First-principles data

SnGeSi2O8 (No. 5)
functional: MACE-MPA-0 (machine-learned potential)
volume: 17 Å³ per atom

Cd2SSe (No. 156), (0001) biaxial strain, ε = -4.5%
functional: PBEsol
volume: 25 Å³ per atom

NbSi2C3 (No. 156)
functional: SevenNet-0 (machine-learned potential)
volume: 12 Å³ per atom

Bi2Sb2Se3Te3 (No. 8), P = 4.5 GPa
functional: PBE+D3(BJ)
volume: 27 Å³ per atom

4H-Au (No. 194)
functional: EAM (force field)
volume: 17 Å³ per atom
experimental value: Au (Fm-3m): volume 16.88 Å³/atom (293 K, diffraction)

HfW2MoN4 (No. 164), (11-20) biaxial strain, ε = +2.4%
functional: PBEsol
volume: 11 Å³ per atom

cubic CaF2, (111) biaxial strain, ε = -0.5%
functional: r2SCAN
volume: 13 Å³ per atom
experimental value: unstrained CaF2 (Fm-3m): volume 13.58 Å³/atom (diffraction)

SnSi2Ge3 (No. 44), -3% [010] uniaxial strain
functional: GFN1-xTB (tight binding)
volume: 24 Å³ per atom

TmEuCo12As7 (No. 174)
functional: PBE+U
volume: 14 Å³ per atom

V6GeSi (No. 200), +1% [001] uniaxial strain
functional: PBE
volume: 13 Å³ per atom

AgCu3O2 (No. 64), -2% [100] uniaxial strain
functional: CHGNet 0.3.0 (machine-learned potential)
volume: 14 Å³ per atom

LaLuO3 (No. 156), +1.5% [11-20] uniaxial strain
functional: PBEsol
volume: 14 Å³ per atom

fcc Pt
functional: PBEsol
volume: 15 Å³ per atom
experimental value: volume 15.09 Å³/atom (diffraction)

MoCrB8 (No. 12)
functional: PBEsol
volume: 8 Å³ per atom

rock-salt YAs (Fm-3m)
functional: RPBE
volume: 25 Å³ per atom
experimental value: volume 24.21 Å³/atom (diffraction)

SnGe2S3 (No. 8)
functional: PET-OMAD-S (machine-learned potential)
remark: doubtful: it relaxed to a cell whose proportions differ from the given one's by over 8%
volume: 21 Å³ per atom

defect chalcopyrite CdGa2S4
functional: PBE
volume: 24 Å³ per atom
experimental value: volume 22.37 Å³/atom (diffraction)

HfTi3O8 (No. 8), (001) biaxial strain, ε = -1.2%
functional: PET-MAD-S 1.6+D3(BJ) (machine-learned potential)
volume: 12 Å³ per atom

Ca2TiRuO6 (No. 25)
functional: PBEsol
volume: 11 Å³ per atom

Sn4S7Se (No. 156)
functional: PBE+D3(BJ)
volume: 23 Å³ per atom

hexagonal close-packed Zn
functional: PET-OMat-S (machine-learned potential)
volume: 15 Å³ per atom
experimental value: volume 15.21 Å³/atom (diffraction)

CoV2Se4 (No. 12)
functional: r2SCAN
volume: 17 Å³ per atom

silver subfluoride (Ag2F) (No. 164)
functional: PBE+SOC
volume: 15 Å³ per atom
experimental value: volume 14.56 Å³/atom (diffraction)

NbMoN2 (No. 187)
functional: r2SCAN
volume: 10 Å³ per atom